First-principles data

hybrid DFT (HSE06) run on monoclinic Mn3ZnS2Te2 [Pm], applied [001]–[010] shear of +1.2% finished: calculated band gap = 2.16 eV
WC run on orthorhombic SnS [Pnma], +2.4% strain along [001], no Poisson relaxation finished: calculated band gap = 0.67 eV; vs measured: unstrained SnS (alpha-SnS, orthorhombic Pnma): band gap 1.05 eV